We ran r²SCAN on vacancy-ordered double perovskite rubidium hexachlorostannate (at a pressure of 2 GPa) and found that its lattice constant a is 9.834 Å, its density is 3.508 g/cm³, its mean distance to the nearest neighbour is 2.664 Å, its shortest distance from Rb to its first shell of neighbours is 3.477 Å, its longest distance from Rb to its first shell of neighbours is 3.477 Å and its change in volume is -9.208 %. Experiment gives Rb2SnCl6 (cubic, Fm-3m) at ambient pressure a = 10.137 Å (293 K, X-ray diffraction).
We ran PBEsol on delafossite LaCuO2 in R-3m (remark: doubtful) and found that its mean lattice thermal conductivity at 300 K is 14.48 W/(m K), its lattice thermal conductivity along the c axis at 300 K is 18.42 W/(m K) and its mean lattice thermal conductivity at 300 K with a single isotope of each element is 14.54 W/(m K).
We ran PET-MAD-S 1.6+D3(BJ) (machine-learned potential) on magnesite (magnesium carbonate) and found that its volume is 9 Å³/atom. As measured, MgCO3 (R-3c) has a volume of 9.31 Å³/atom (diffraction).
We ran PBEsol on tetragonal lanthanum dicarbide ((001) plane strained biaxially by +1%) and found that its volume is 17 Å³/atom. Experiment gives unstrained LaC2 (I4/mmm) a volume of 16.95 Å³/atom (diffraction).
We ran GW (G₀W₀@PBE) on zinc-blende ZnS in F-43m (-1.5% [111] uniaxial strain) and found that its calculated band gap is 3.3 eV. Experiment gives unstrained ZnS (β, F-43m) a band gap of 3.6 eV (0 K).
We ran PBEsol+D3 on cubic BaCl2 in Fm-3m (at 4 GPa) and found that its electron effective mass is 0.37 m_e.
We ran PBEsol on rock-salt tin arsenide in Fm-3m and found that its lattice constant a is 5.712 Å, its density is 6.901 g/cm³, its mean distance to the nearest neighbour is 2.856 Å, its shortest distance from Sn to its first shell of neighbours is 2.856 Å and its longest distance from Sn to its first shell of neighbours is 2.856 Å. As measured, it has a = 5.69 Å (NaCl type (B1)).
When ZrLi in Pm-3m (with the lattice vectors of ZrRu) is calculated with PBEsol (remark: without LO-TO splitting), the highest zone-center phonon is 437 cm-1.
We ran LDA on ordered Zn0.5Cd0.5O in P4/mmm (remark: doubtful: the cell and its end members may not have kept one structure) and found that its energy of mixing from CdO and ZnO in the Fm-3m structure is 125.0 meV/atom.
When SrGaSnH in P3m1 ((0001) plane strained biaxially by +1.6%) is calculated with PBEsol, the elastic Debye temperature is 289.0 K.
We ran optB88-vdW on SnGeSSe in R3m (+1.5% biaxial strain in the (0001) plane) and found that its calculated band gap is 0.4 eV.
When TaRhAl2 in P4/mmm is calculated with PBEsol, the lowest optical phonon at the zone centre (negative if imaginary) is 102.1 cm⁻¹, the resistivity from phonons at 300 K (in the basal plane) is 15.07 μΩ cm, the resistivity from phonons at 300 K (along c) is 27.75 μΩ cm, the electron-phonon coupling constant λ is 0.429 and the electrons' mean free path at 300 K is 6.830 nm.
When InAl2NAs2 in I-4m2 ((001) plane strained biaxially by -1%) is calculated with r²SCAN, the strain normal to the (001) plane is 1.275 %.
When K2MgC2O6 in R-3m is calculated with r²SCAN, the density is 2.811 g/cm³, the mean distance to the nearest neighbour is 1.627 Å, the lattice constant a is 5.157 Å, the lattice constant c is 17.13 Å and the mean distance from the Mg site to its 6 nearest neighbours is 2.085 Å. When it is measured, the density is 2.671 g/cm³ (single crystal) and a = 5.154, c = 17.288 Å (single crystal, synchrotron single-crystal XRD).
When wurtzite CdSe in P63mc is calculated with PBEsol, the hole mass (harmonic mean over directions) is 0.158 m_e. In the lab, CdSe (P63mc) shows a hole mass of 0.6 m_e.
We ran PBEsol on bcc niobium (at a pressure of 3 GPa) and found that its volume is 17 Å³/atom. When Nb (Im-3m) at ambient pressure is measured, the volume is 17.98 Å³/atom (diffraction).